Calculated properties

## B2 PdTi (Pm-3m)
PBE results
volume: 16 Å³/atom
measured: volume 16.08 Å³/atom (diffraction)

## SiGe (Cm)
PET-OMat-S (machine-learned potential) results
volume: 22 Å³/atom

## molybdenum titanium nitride (MoTi$_2$N$_3$) (P-3m1)
PET-MAD-S 1.6 (machine-learned potential) results
volume: 10 Å³/atom

## tin silicide (SnSi$_2$) (P6/mmm)
PW91 results
volume: 21 Å³/atom